Simulation summary

Formula; Space group; Case; Theory; Cell volume per atom [Å3/atom]; experiment
MgHf2In; P4/mmm; -; r2SCAN meta-GGA; 21.2; -
tetragonal Ca₂MoWO₈; I-4; 1 + 1 superlattice; PET-OMat-S (machine-learned potential); 13.5; -
LaGdTa2O8; P2; 1 + 1 superlattice; MACE-MPA-0 (machine-learned potential); 13.6; -
tetragonal Pt₂Al; I4/mmm; -; PET-OMat-S (machine-learned potential); 14.9; -
Hf4Cr2ZnCd; Pmmm; 2 + 2 superlattice; r2SCAN meta-GGA; 18.0; -
NbVC2; Pmmn; 4 + 4 superlattice; SevenNet-l3i5 (machine-learned potential); 10.2; -
cubic NbCd₃; Pm-3m; -; r2SCAN meta-GGA; 19.5; volume = 18.72 Å³/atom (diffraction)
rhombohedral CoPdMnNi; R3m; 1 + 1 superlattice; SevenNet-l3i5 (machine-learned potential); 12.6; -
cubic Fe₂TiSi; Fm-3m; -; r2SCAN meta-GGA; 11.3; -
α′-Ag₃In; Pm-3m; -; MACE-MPA-0 (machine-learned potential); 19.0; volume = 17.79 Å³/atom (diffraction)
orthorhombic MgZnSn₂Sb₄; P222₁; 2 + 2 superlattice; HSE06 hybrid DFT; 33.2; -
hexagonal close-packed nickel; -; -; EAM (force field); 10.9; Ni (Fm-3m): volume = 10.94 Å³/atom (293 K, diffraction)
rhombohedral Ca₄Co₃Ir₃Pb₂; R-3m; 2 + 2 superlattice; MACE-MPA-0 (machine-learned potential); 19.6; -
B2AsP; P-4m2; 1 + 1 superlattice; DFT (PBEsol); 12.5; -
orthorhombic YLuBiO₂; Cmme; 2 + 2 superlattice; DFT (PBEsol); 19.1; -
Pt6SnPb; Fm-3m; 1 + 1 superlattice; PET-OMat-S (machine-learned potential); 17.1; -
TaNb2Si2; P4/mbm; -; r2SCAN meta-GGA; 15.8; -
ScTiAu2; P2/m; 2 + 2 superlattice; r2SCAN meta-GGA; 18.1; -
AgCu2; Cmcm; -; DFT (PBEsol); 13.3; -
monoclinic Hf₂Ta₂InGa; P2/m; 1 + 1 superlattice; DFT (PBEsol); 18.9; -
orthorhombic Sc₈FeRuCo₂; P2₁2₁2; 2 + 2 superlattice; PET-OMat-S (machine-learned potential); 19.0; -
cubic lanthanum ferrite (LaFeO₃); Pm-3m; -; MACE-MPA-0 (machine-learned potential); 12.3; LaFeO3 (Pnma): volume = 12.14 Å³/atom (275 K, diffraction)
tetragonal BeHgGe₂As₄; I-4; -; MACE-MPA-0 (machine-learned potential); 23.3; -
rhombohedral ordered Mo₁.₅W₁.₅Si; R-3; 2 + 2 superlattice; r2SCAN+D3(BJ)-ATM+SOC; 14.6; -